Simulation summary

r2SCAN meta-GGA run on KRuO3 (Pm-3m) finished: magnetic moment = 0.00 μB/atom
GGA-PBE run on EuPSe3 (P21/c, monoclinic) finished: volume = 26.8 Å³/atom [experiment: volume = 26.50 Å³/atom (diffraction)]
DD-r²SCANH with spin-orbit coupling run on CdNa2O2 (C2/c, monoclinic) finished: calculated band gap = 3.46 eV
r2SCAN meta-GGA run on KBa2BrO6 (Fm-3m) finished: formation energy = -1.50 eV/atom